Calculated properties

Compound; Space group; System; Method; Cell volume per atom [A^3/atom]; measured
AlGaZn; F-43m; -; DFT (r2SCAN); 18; -
NaErSe2; R-3m; -; DFT (PBEsol); 25; -
WZrS2Se2; P3m1; -; HSE06+D3(BJ); 20; -
Pt2RhZn; Cmmm; (001) in-plane biaxial strain of -3%; HSEsol; 14; -
IrRhZnGa; F-43m; +1.5% biaxial strain in the (110) plane; MACE-MPA-0 (machine-learned potential); 14; -
O; C2/m; -; rev-vdW-DF2; 12; -
Be2Se5Zn3; R3m; -; PET-MAD-S 1.6 (machine-learned potential); 21; -
zinc-blende Si0.5Ge0.5; -; -; DFT (PBEsol); 21; -
TaMoCo2; Cmmm; -; DFT (r2SCAN); 13; -
V2Co3Ni; Cmmm; at 2.5 GPa; PET-OMat-S (machine-learned potential); 11; -
ordered In0.5Al0.5Ge; P4/mmm; -; DFT (PBEsol); 20; -
O6Ru2Sr; P-31m; -; hybrid DFT (HSE06); 14; -
MgPd; R-3m; -; PET-OMAD-S (machine-learned potential); 16; MgPd (Pm-3m): volume = 15.19 Å³/atom (diffraction)
La4Zn3Ga; R-3m; -; r2SCAN+SOC; 27; -
TiZrIn; P63/mmc; -; MS1; 20; -
AgSScSe; Cm; (010) in-plane biaxial strain of -2%; MACE-MPA-0 (machine-learned potential); 21; -